DFT results

DFT-r2SCAN gives AgSn2 [Fm-3m] an enthalpy of formation of 0.13 eV atom⁻¹. PET-OMAD-S (machine-learned potential) gives rock-salt strontium monoxide [Fm3̄m, cubic] (at p = 9 GPa) a volume per atom of 15.5 Å3/atom. When SrO (Fm-3m) at ambient pressure is measured, the volume is 17.01 Å³/atom (diffraction). r2SCAN+rVV10 gives ZrIrSi3 [I4mm] (remark: doubtful: it includes the strain energy of another functional's geometry) an enthalpy of formation of -0.57 eV atom⁻¹. Stillinger-Weber (force field) gives ordered Cd₀.₅Zn₀.₅Se [P4̄m2, tetragonal] (under uniaxial strain of -3% in the [001] direction) a volume per atom of 24.8 Å3/atom.